Calculated properties

PET-OMAD-S (machine-learned potential) predicts that the (001) surface of WMo2 [Cmcm] (6.7 Å film) has a surface formation energy of 3.23 J/m².
MS2 gives AlN [F-43m] an average volume per atom of 10.4 Å³ per atom. Experimentally, AlN (P63mc) has a volume of 10.43 Å³/atom (diffraction).
PET-MAD-S 1.6+D3(BJ) (machine-learned potential) gives PbTiCl6 [R3] a wavenumber of the lowest-lying optical phonon at the Brillouin zone centre (negative if imaginary) of 43.46 1/cm.
rev-vdW-DF2 gives the (11-20) face of C2 Ga1 Ta1 [R3m, #160] (film 8.6 angstroms in thickness) a CBM depth below vacuum of 4.03 eV.